Calculations on a neutral In vacancy (site 2 of 5) in In5GaP5Sb in Pmm2, No. 25 (24-atom cell) with r²SCAN yield an average nearest-neighbor outward relaxation at the defect site of -0.471 Å and a max. displacement of host atoms of 0.658 Å.

Calculations on the (010) facet of NiV2Se4 in C2/m, No. 12 (8.3 Å film) with r²SCAN yield an average nearest-neighbor distance ⟨d_NN⟩ of 2.365 Å, a z_max − z_min of the slab's atomic positions of 7.457 Å and a separation of the closest pair of atoms of 2.281 Å.

Calculations on a neutral N vacancy (next to 4 Ga) in InGa2N2As in P3m1, No. 156 (48-atom cell, from the pure elements) with PET-OMat-S (machine-learned potential) yield a defect formation energy of 1.3 eV.

Calculations on a P-on-S substitution (site 2 of 2) in Cd5OS4 in I-4m2, No. 119 (1 in 12) with r²SCAN yield a total spin moment per cell of 1 Bohr magnetons and a largest local spin magnetic moment μ_spin of 0.405 Bohr magnetons.

With HISS, we obtain for a (10-10) thin film of MgSc2SnO6 (about 9 Å thick (on the ordered crystal's own axes)) a computed direct gap E_g,dir of 3.319 eV.

Calculations on a Sn-on-Al substitution (6-fold site) in Sc3Cu2Al7 in C2/m, No. 12 (1 in 21) with LDA yield a density of states within about 0.4 eV of the Fermi energy of 0.401 states/eV per atom.

Calculations on Sr5Ca3Ni4 in P1, No. 1 with PET-OMat-S (machine-learned potential) yield an average volume per atom of 33 Å³ per atom.

Calculations on the (100) surface of CdZn3S4 in Pmn21 (9.6 Å film) with HSE06 yield a computed direct gap E_g,dir of 3.360 eV. Measurements on Cd0.25Zn0.75S (alloy, P63mc) find a band gap of 3.2 eV (film, optical absorption).

With HSE06, we obtain for La8Si7Ge in Cm, No. 8 an average volume per atom of 26 Å³ per atom.

With vdW-DF-C09, we obtain for CoPd2PtSe6 in R-3, No. 148 an average volume per atom of 19 Å³ per atom.

With MACE-MPA-0 (machine-learned potential), we obtain for the (10-10) surface of BaLa2Co in P-3m1 (10.5 Å film) an E_surf of 0.4 J m-2.

With PBEsol, we obtain for a neutral Ga-on-Fe antisite (site 3 of 3) in Fe3Co4Ga in P4/mmm (32-atom cell) a density of states within about 0.4 eV of the Fermi energy of 0.639 states/eV per atom, a spin polarisation of the electronic states near the Fermi level of -36.70 %, a total spin moment per cell of 52.47 Bohr magnetons and a largest local spin magnetic moment μ_spin of 2.791 Bohr magnetons.

Calculations on the (110) facet of ZrPbO4 in I41/a, No. 88 (7.4 Å film) with HSE06 yield an E_surf of 1.0 J m-2.

With r²SCAN, we obtain for the (010) surface of Sr2CaGa2Ge2 in Immm (6.9 Å film) an average nearest-neighbor distance ⟨d_NN⟩ of 2.808 Å, a z_max − z_min of the slab's atomic positions of 5.171 Å and a separation of the closest pair of atoms of 2.458 Å.

With r²SCAN, we obtain for Hf substituting for Zr in ScZrRuFe in F-43m (1 in 8) (remark: doubtful) a density of states within about 0.4 eV of the Fermi energy of 0.802 states/eV per atom.

Calculations on the (10-10) facet of Ni6Zn2Ge in P-62m, No. 189 (5.9 Å film) with PBEsol yield an electron work function of 4.9 eV.

Calculations on Ga substituting for Au in Ti3AuH3 in Pm-3n (1 in 4) with SG4 yield a density of states within about 0.4 eV of the Fermi energy of 0.574 states/eV per atom.

With TM, we obtain for a neutral Ca-on-In antisite defect in CaInAlS4 in Cmcm, No. 63 (28-atom cell, from the pure elements) (remark: doubtful: it includes the strain energy of another functional's geometry) a defect formation energy of -1.4 eV.

With HSE06, we obtain for a Sb-on-W substitution in wolframite NiWO4 (1 in 4) (remark: not the ground state) a computed HOMO-LUMO gap of 1.250 eV, a total spin moment per cell of 7 Bohr magnetons and a largest local spin magnetic moment μ_spin of 1.750 Bohr magnetons.

With PBEsol, we obtain for Al substituting for Si in Zr2Ti2GeSi in P4mm (1 in 4) a substitutional energy of 1.8 eV.

With SCAN, we obtain for Au substituting for Ni in 2H-BaNiO3 in P63/mmc (1 in 6) (remark: doubtful: it includes the strain energy of another functional's geometry) a substitutional energy of 4.1 eV.

With LDA, we obtain for substitutional W in Pd (1 in 27) a density of states within about 0.4 eV of the Fermi energy of 1.419 states/eV per atom.

Calculations on a neutral O vacancy (next to 6 La) in La3Y2LuO9 in P3m1, No. 156 (45-atom cell, from the pure elements) with PBEsol yield a defect formation energy of 6.5 eV.

With r²SCAN, we obtain for Hf substituting for Mn in D019 Mn3Ga in P63/mmc (1 in 18) (remark: not the ground state) a substitutional energy of 1.3 eV.